DFT results

## tetragonal Ba₂NbSnO₆ [P4/mmm], (001)-plane biaxial strain: +0.75%
GGA-PBE results
mean atomic volume: 15.1 Å³ per atom

## tetragonal CsBiNb₂O₇ [P4/mmm]
GGA-PBEsol results
mean atomic volume: 15.4 Å³ per atom

## Ba2TiSnO6 [P4/mmm], -2.4% biaxial strain in the (100) plane
PET-OMat-S (machine-learned potential) results
mean atomic volume: 13.5 Å³ per atom

## orthorhombic TiVSi₄ [Amm2], (010)-plane biaxial strain: +1.2%
PET-OMat-S (machine-learned potential) results
mean atomic volume: 13.9 Å³ per atom

## Cd6S3SeTe2 [P3m1], +3% biaxial strain in the (0001) plane
PET-MAD-S 1.6 (machine-learned potential) results
mean atomic volume: 29.9 Å³ per atom

## Cd5Se2Te3 [I-4m2]
bond-order (force field) results
mean atomic volume: 31.3 Å³ per atom

## monoclinic AgCu₄As₃S₄ [Pm], (001)-plane biaxial strain: +0.75%
GGA-PBE results
mean atomic volume: 20.4 Å³ per atom

## Cd2ZnS2Se [I-4m2], +1% biaxial strain in the (001) plane
LDA results
mean atomic volume: 23.4 Å³ per atom

## L11 PtCo [R-3m]
PET-OMat-S (machine-learned potential) results
remark: not the ground state
mean atomic volume: 13.6 Å³ per atom
observed: PtCo (P4/mmm): volume = 13.34 Å³/atom (diffraction)

## trigonal In₂GaAs₃ [P3m1]
PET-OMAD-S (machine-learned potential) results
mean atomic volume: 26.4 Å³ per atom

## SiGe [R-3m]
SevenNet-l3i5 (machine-learned potential) results
mean atomic volume: 21.9 Å³ per atom

## rhombohedral Ga₅AlN₆ [R3], +0.8% axial strain in the [0001] direction
GGA-PBE results
mean atomic volume: 11.6 Å³ per atom